Q: What does PBEsol give for Cs1 Sc1 Se2 (C2/c)?
A: The hole mass (harmonic mean over directions) is 1.287 m_e, the shear modulus (Hill average) is 6.45 GPa, the Young's modulus (Hill average) is 16.86 GPa, the Poisson's ratio (Hill average) is 0.307 and the longitudinal speed of sound in a polycrystal is 2.450 km/s.

Q: What does HSE06 give for Au2CuPbTe4 (I-42m)?
A: The volume is 31.0 Å³ per atom.

Q: What does PBEsol give for Al2 Au5 Ca2 (P4/mmm) (under biaxial strain of -0.5% in the (100) plane) (remark: doubtful)?
A: The density of states within about 0.2 eV of the Fermi level is 0.420 states/eV per atom.

Q: What does r²SCAN+D3(BJ) give for F3 P1 (Ama2) (under biaxial strain of -0.75% in the (100) plane)?
A: The mean electron mass is 2.01 electron masses.

Task: estimate the r²SCAN+SOC result for C2 Ga1 Hf4 In1 (R-3m) (remark: doubtful: it includes the strain energy of another functional's geometry).
Answer: energy of formation -0.84 eV per atom

Task: estimate the MACE-MPA-0 (machine-learned potential) result for Mg1 Nb1 O6 Sr2 (C2/m).
Answer: bulk modulus 120 GPa

Q: What does BEEF-vdW give for F3 In2 P3 Sc2 (C2) (remark: doubtful: it includes the strain energy of another functional's geometry)?
A: The energy of formation is -1.73 eV per atom.

Task: estimate the r2SCAN result for ZrMo3V2N6 (P3m1).
Answer: volume 9.9 Å³ per atom

Task: estimate the PET-OMat-S (machine-learned potential) result for Ca4CdSn2 (R-3m).
Answer: volume 31.8 Å³ per atom

Q: What does LDA give for CsRbF4 (Cmmm)?
A: The density of states within about 0.4 eV of the Fermi level is 0.726 states/eV per atom.

Task: estimate the r2SCAN result for C1 La5 Se4 (I4).
Answer: energy of formation -1.86 eV per atom

Q: What does r²SCAN+rVV10 give for Ag1 O6 Sr2 W1 (C2/m)?
A: The density of states within about 0.2 eV of the Fermi level is 0.291 states/eV per atom.

Task: estimate the rMS-RPBEl result for Au4 Cr1 (I4/m) (remark: doubtful: it includes the strain energy of another functional's geometry).
Answer: energy of formation -0.06 eV per atom

Task: estimate the r2SCAN result for Ca2Ir4ZnSi3 (P-4m2) (on the lattice of Ca2Ir4ZnGe3).
Answer: density of states within about 0.2 eV of the Fermi level 0.320 states/eV per atom, shear modulus (Hill average) 52.88 GPa, Young's modulus (Hill average) 138.9 GPa, elastic constant C11 198.8 GPa, elastic constant C12 83.36 GPa and elastic constant C13 92.73 GPa

Task: estimate the PET-OMat-S+D3(BJ) (machine-learned potential) result for As2 S2 Se1 (R-3m) (using the Sc2S2Se cell parameters).
Answer: shear modulus (Hill average) 16.97 GPa, Young's modulus (Hill average) 42.39 GPa, elastic constant C11 79.91 GPa, elastic constant C12 33.24 GPa, elastic constant C13 12.64 GPa and elastic constant C33 25.77 GPa

Q: What does SCAN give for Ba1 Ir1 Rh1 Sn2 (I-4m2)?
A: The density of states within about 0.2 eV of the Fermi level is 0.352 states/eV per atom.

Task: estimate the PBEsol result for lithium niobate-type TiFeO3.
Answer: energy of formation -2.27 eV per atom
When TiFeO3 (R-3) is measured, the formation enthalpy is -1237 kJ/mol (298 K, Kubaschewski's thermochemical tables).

Q: What does TM give for Cu4 Hf3 Ta1 (P4/mmm) (remark: doubtful: it includes the strain energy of another functional's geometry)?
A: The energy of formation is 0.00 eV per atom.

Task: estimate the BEEF-vdW result for Ge1 O4 Pb2 (Pmc2_1).
Answer: calculated smallest direct gap 0.394 eV

Task: estimate the PBEsol result for Fe1 V3 (Pm-3n).
Answer: volume 12.1 Å³ per atom

Q: What does HSE06 give for LaZnGe (P63/mmc) (remark: without LO-TO splitting)?
A: The top optical phonon is 244 cm⁻¹.

Q: What does vdW-DF2 give for Co1 Ir1 Ru4 (P3m1) (uniaxially strained by -2.4% along [11-20], zero transverse strain)?
A: The net moment is 0.21 μB per atom.

Task: estimate the r2SCAN result for Mo1 N3 Ti2 (Immm) (under 6 GPa pressure).
Answer: density of states within about 0.2 eV of the Fermi level 0.407 states/eV per atom

Task: estimate the HSE06 result for C2 Fe1 Ga1 Mn6 (Fm-3m).
Answer: density of states within about 0.2 eV of the Fermi level 0.274 states/eV per atom, spin polarisation near the Fermi level -21.81 % and largest spin moment on one atom 3.318 μB

Task: estimate the PBEsol result for La2 Ni1 Pd1 Pt8 (P6/mmm).
Answer: calculated band gap 0.00 eV

Q: What does MS1 give for Ga3 Nb1 Zr4 (I4/mmm) (remark: doubtful: it includes the strain energy of another functional's geometry)?
A: The energy of formation is -0.49 eV per atom.

Task: estimate the LDA result for NaAgTlPO4 (I-4).
Answer: hole mass (harmonic mean over directions) 2.063 m_e

Task: estimate the PBEsol result for Ni1 V1 (P4/mmm).
Answer: volume 11.4 Å³ per atom

Task: estimate the r2SCAN result for Al2 In1 Pt1 Si2 Sr3 (Amm2).
Answer: volume 23.2 Å³ per atom

Q: What does HSE06 give for Ag2 S3 Ti1 (Cmc2_1) (using the Ag2GeS3 cell parameters)?
A: The calculated smallest direct gap is 1.693 eV.

Q: What does HSE06+D3 give for C5H4F2OS2 (C2/c) (under biaxial strain of +1.5% in the (100) plane)?
A: The longest distance from H to its first shell of neighbours is 1.091 Å.

Task: estimate the rVV10 result for C14H24Ge2 (C2/m) (under 2 GPa pressure).
Answer: calculated band gap 4.17 eV